Simulation summary

In the lab, TiNi3 (P63/mmc) shows a volume of 11.67 Å³/atom (diffraction). We ran GGA-PBEsol on D022-TiNi<sub>3</sub> and found that its V/N is 11.3 Å³ per atom.
We ran r²SCAN on Ba<sub>4</sub>NiBiO<sub>8</sub> (Cmmm) (+3% strain applied along the [001] axis) and found that its lattice parameter a is 5.779 Å, its unit cell dimension b is 13.20 Å, its length of lattice vector c is 5.975 Å, its calculated density is 6.889 g/cm³, its average nearest-neighbor distance is 2.205 Å and its shortest bond length from O to its first coordination sphere is 1.952 Å.
We ran BEEF-vdW on Cu2SnSiBr12 (P-1) and found that its calculated band-gap energy is 0.00 eV.
When Pd<sub>3</sub>Ga (P6<sub>3</sub>/mmc) is calculated with HSE, the D(E) averaged from about 0.2 eV below to about 0.2 eV above E<sub>F</sub> is 0.315 states/eV per atom.
When Ni<sub>8</sub>As<sub>2</sub>P (C2/m) ((001) in-plane biaxial strain of -0.8%) is calculated with r²SCAN, the V/N is 11.3 Å³ per atom.
We ran GGA-PBEsol on GdKS<sub>2</sub> (R-3m) and found that its E<sub>form</sub> is -1.92 eV/atom.
Experimentally, unstrained CaF2 (Fm-3m) has a band gap of 12.1 eV (bulk). We ran SCAN+rVV10 on alpha-CaF<sub>2</sub> ((110) in-plane biaxial strain of -1.5%) and found that its calculated band-gap energy is 7.94 eV.
When ordered Ge<sub>0.5</sub>Si<sub>2</sub>Sn<sub>0.5</sub>C<sub>2</sub> (Cm) is calculated with GGA-PBEsol, the V/N is 13.0 Å³ per atom.
When SrFe<sub>2</sub>Se<sub>6</sub> (P-31m) is calculated with PBEsol+DMFT, the largest local d moment surviving at long times in the paramagnet is 1.355 μ_B, the largest equal-time local magnetic moment of any d shell is 2.113 μ_B and the mass enhancement factor is 2.572.
When Pt5Mn (P4/mmm) is calculated with HSE (remark: not the ground state), the E<sub>form</sub> is -0.31 eV/atom.
We ran HSE on Cs2Cu2HfSe4 (C2) and found that its calculated density is 5.348 g/cm³, its average nearest-neighbor distance is 2.678 Å, its lattice parameter a is 12.16 Å, its unit cell dimension b is 12.36 Å, its length of lattice vector c is 7.972 Å and its β (conventional cell) is 113.2 °.
When Mn<sub>2</sub>Zr<sub>2</sub>CGe<sub>2</sub> (I4/mmm) is calculated with r²SCAN, the magnetic moment per atom is 0.93 μB/atom.